Mg4STe3 (Cm) (+1% biaxial strain in the (001) plane) was studied in PBE0, where its calculated minimum direct band gap equals 3.343 eV.
Within HSE06 hybrid DFT, Al2SSe2 (No. 8) is found to have a calculated minimum direct band gap of 2.276 eV.
Within HSE06 hybrid DFT, Ba2TlNbO6 (No. 87) is found to have a calculated minimum direct band gap of 3.888 eV, a G_Hill of 18.69 GPa, a Young's modulus (Voigt–Reuss–Hill average) of 53.73 GPa, an elastic stiffness constant C11 of 224.9 GPa, an elastic stiffness constant C12 of 87.49 GPa and an elastic stiffness constant C13 of 109.9 GPa.
BiInS3 (No. 11) was studied in r2SCAN-L, where its calculated minimum direct band gap equals 1.827 eV. In the lab, BiInS3 (Pnma) shows a band gap of 1.3 eV (film, 500 nm, optical absorption).